Calculated properties

Co-Ni-Mn compound Co2NiMn (I4/mmm, #139) | SevenNet-0 (machine-learned potential) (remark: doubtful: it relaxed to a cell whose proportions differ from the given one's by over 8%) | mean atomic volume: 11 Å3/atom
Co (Fm-3m, #225) | optB86b-vdW | mean atomic volume: 11 Å3/atom [measured: volume 11.13 Å³/atom (diffraction)]